DFT results

MnCuCo2Pt2Ni2 (P4/mmm) by GGA-PBE -> enthalpy of formation -0.03 eV atom⁻¹
wurtzite Si0.5Ge0.5 (P63mc), -2.25% uniaxial strain along [1-100] by PW91 -> ΔE vs. the undeformed cell 5.220 meV/atom, uniaxial stress (tension positive) -3.356 GPa
CsFeTa2O7 (Pmc21) by PBE+U -> atomic volume 14.3 Å^3/atom
LiNi3Cu3Ge (Amm2) by MACE-MPA-0 (machine-learned potential) -> compression modulus 126 GPa
Sr2MnReSb4 (I-4m2) by DFT-LDA -> enthalpy of formation -0.31 eV atom⁻¹
CsNdTi2O6 (P4/mmm) by SevenNet-0 (machine-learned potential) (remark: without LO-TO splitting) -> highest-frequency Γ mode without LO–TO splitting 701 cm-1
HfNb2N3 (P-3m1) by GGA-PBEsol -> unit-cell edge length a 3.115 Å, lattice parameter c 7.691 Å, density 10.44 g/cc, mean NN distance 2.205 Å
AlCu (P-6m2), +0.8% biaxial strain in the (0001) plane by SevenNet-l3i5 (machine-learned potential) -> atomic volume 13.6 Å^3/atom; vs lab value: unstrained AlCu (C2/m): volume = 14.03 Å³/atom (diffraction)
ordered PbSe0.4Te0.6 (C2/m), -1% biaxial strain in the (001) plane by r²SCAN -> calculated bandgap energy 0.62 eV
CdBi2Te4, free-standing 2D crystal by r²SCAN -> mean NN distance 3.049 Å, vertical height h between the lowest and highest atoms 10.92 Å, unit-cell edge length a 4.399 Å, mean Cd-site bond distance (CN = 6) 3.044 Å
trigonal Te (P3221), +2.4% uniaxial strain along [0001] by r²SCAN (remark: without LO-TO splitting) -> highest-frequency Γ mode without LO–TO splitting 138 cm-1; vs lab value: unstrained Te (P3221): highest zone-centre phonon = 141 cm⁻¹ (Raman at room temperature)
GaAl4BN6 (Cm), at 3 GPa by GGA-PBE -> atomic volume 9.9 Å^3/atom
Ni4AlAs3 (P-3m1), P-3m1 order with 12% unlike pairs by r²SCAN (remark: doubtful: it includes the strain energy of another functional's geometry) -> ΔE vs. P-6m2 order 16.07 meV/atom
MnP-type nickel monosilicide, +2% uniaxial strain along [001] by GGA-PBE -> density of electronic states g(E) within roughly 0.2 eV on either side of the Fermi level 0.312 states/eV per atom, ΔE vs. the undeformed cell 1.925 meV/atom, uniaxial stress (tension positive) 2.056 GPa
Ni2CuSn (Amm2), +1.12% shear strain between [010] and [001] by GGA-PBE -> mean NN distance 2.575 Å, distance from tin to the closest atom in its first coordination shell 2.637 Å, maximum first-shell bond length around tin 2.739 Å
ordered Ga0.5Al0.5Sb (R3m) by GGA-PBE -> atomic volume 30.1 Å^3/atom
Ga4HfGeSi2O14 (Cm) by GGA-PBEsol -> enthalpy of formation -2.34 eV atom⁻¹
La2NiAlO6 (P4/mmm) by vdW-DF-C09 -> density of electronic states g(E) within roughly 0.2 eV on either side of the Fermi level 0.102 states/eV per atom, spin polarisation in the vicinity of the Fermi level 0.80 %
1T'-TaTe2 (C2/m) by GGA-PBEsol -> calculated bandgap energy 0.00 eV; vs lab value: band gap = 0 eV (metallic, no gap)
ZrTa2Nb2N5 (I4/mmm) by GGA-PBE (remark: doubtful) -> density of electronic states g(E) within roughly 0.2 eV on either side of the Fermi level 0.407 states/eV per atom
CdCl2-type cobalt chloride, +1.6% uniaxial strain along [11-20], other dimensions held by rVV10 -> calculated bandgap energy 0.52 eV; vs lab value: unstrained CoCl2 (R-3m): optical gap = 3.35 eV (single crystal, charge-transfer absorption edge)
ZrCo6Ge6 (P6/mmm), -1.6% biaxial strain in the (11-20) plane by DFT-LDA -> lattice strain Δd/d0 of the (11-20) planes 1.160 %
InAlBN3 (P3m1) by GGA-PBEsol -> conduction-band effective mass 0.26 m_0
In2GeSiO7 (Cm) by GGA-PBE -> enthalpy of formation -1.93 eV atom⁻¹